Simulation summary

PtPd$_{8}$ (I4/mmm, No. 139) was studied in EAM (force field), where its volume equals 14.7 Å³/atom.
ordered In$_{0.5}$Ga$_{0.5}$As (Pmc2$_{1}$, No. 26) was studied in MACE-MPA-0 (machine-learned potential), where its volume equals 26.8 Å³/atom.
Na$_{3}$HClF (C2/m, No. 12) was studied in hybrid DFT (HSE06), where its volume equals 16.8 Å³/atom.
Within EAM (force field), Co$_{2}$PtNi$_{3}$ (Amm2, No. 38) is found to have a volume of 11.4 Å³/atom.
HfSHBr (R3m, No. 160) was studied in r2SCAN+D3(BJ), where its volume equals 17.5 Å³/atom.
Al$_{2}$In$_{4}$PAs$_{5}$ (P1, No. 1) was studied in PET-OMAD-S+D3(BJ) (machine-learned potential), where its volume equals 25.0 Å³/atom.
W2NiB2 (Immm) was studied in DFT (PBEsol), where its volume equals 10.2 Å³/atom.
silicon mononitride (Pnnm, No. 58) was studied in hybrid DFT (HSE06), where its volume equals 12.4 Å³/atom.
Within DFT (r2SCAN), BaAg$_{2}$Zn$_{2}$ (I4/mmm, No. 139) is found to have a volume of 23.1 Å³/atom.
Within r2SCAN+rVV10, Ti2ZrMoSe8 (C2/m) is found to have a volume of 22.8 Å³/atom.
Within DFT (PBEsol), CrFePd$_{3}$Pt$_{3}$ (Amm2, No. 38) is found to have a volume of 14.2 Å³/atom.
Within DFT (PBEsol), Fe2Co3Ir7 (Cmmm) is found to have a volume of 12.7 Å³/atom.
ordered InP$_{0.5}$As$_{0.5}$ (Pca2$_{1}$, No. 29) was studied in DFT (PBEsol), where its volume equals 24.2 Å³/atom.
RbLi2AcSb2 (#12) was studied in r2SCAN+D3(BJ), where its volume equals 31.4 Å³/atom.
Within EAM (force field), Ti$_{3}$WCo$_{2}$ (P4/mmm, No. 123) is found to have a volume of 15.2 Å³/atom.
Cs$_{2}$MgBr$_{2}$Cl$_{2}$ (I4/mmm, No. 139) was studied in DFT (r2SCAN), where its volume equals 33.7 Å³/atom.
Within DFT (PBEsol), Hg$_{2}$SnSiAs$_{4}$ (Fmm2, No. 42) is found to have a volume of 26.1 Å³/atom.
W$_{2}$SiN (P2, No. 3) was studied in r2SCAN-L, where its volume equals 13.0 Å³/atom.
Within DFT (r2SCAN), Y$_{2}$ScIrGa$_{3}$Sn$_{2}$ (Amm2, No. 38) is found to have a volume of 21.0 Å³/atom.
Hf$_{3}$AlC (Cmcm, No. 63) was studied in DFT (r2SCAN), where its volume equals 17.3 Å³/atom.
Within SevenNet-l3i5+D3(BJ) (machine-learned potential), Ag$_{2}$BiSbO$_{2}$S$_{2}$ (Imma, No. 74) is found to have a volume of 17.0 Å³/atom.
BaPdS$_{2}$ (Cmcm, No. 63) was studied in DFT (PBEsol), where its volume equals 24.9 Å³/atom.
Cs$_{2}$MnCl$_{4}$Br$_{2}$ (I4/mmm, No. 139) was studied in MACE-MPA-0 (machine-learned potential), where its volume equals 35.0 Å³/atom.
BaBi$_{3}$ (Pm$\bar{3}$m, No. 221) was studied in DFT (PBEsol), where its volume equals 32.5 Å³/atom.
Within DFT (PBEsol), MoNiAu$_{2}$ (P4mm, No. 99) is found to have a volume of 14.8 Å³/atom.
Nb$_{3}$Mo$_{2}$CrC$_{4}$N$_{2}$ (C2/m, No. 12) was studied in hybrid DFT (HSE06) (remark: not the ground state; doubtful), where its volume equals 10.4 Å³/atom.
Within DFT (r2SCAN), aluminium oxide (P6$_{3}$/mmc, No. 194) is found to have a volume of 9.0 Å³/atom. Experiment gives Al2O3 (R-3c) a volume of 8.47 Å³/atom (diffraction).
Within hybrid DFT (HSE06), Cs$_{4}$BiSbO$_{5}$ (Cm, No. 8) is found to have a volume of 28.5 Å³/atom.
Within hybrid DFT (HSE06), iron disilicide (P4$_{2}$/mnm, No. 136) is found to have a volume of 14.2 Å³/atom. Experimentally, FeSi2 (P4/mmm) has a volume of 12.88 Å³/atom (diffraction).
Within DFT (PBEsol), MgTaPt2 (P4/mmm) is found to have a volume of 15.7 Å³/atom.
W$_{5}$Mo$_{7}$ (C2/m, No. 12) was studied in DFT (PBEsol), where its volume equals 15.5 Å³/atom.
Within r2SCAN+SOC, NbRh$_{2}$Al$_{3}$ (P4/mmm, No. 123) is found to have a volume of 14.4 Å³/atom.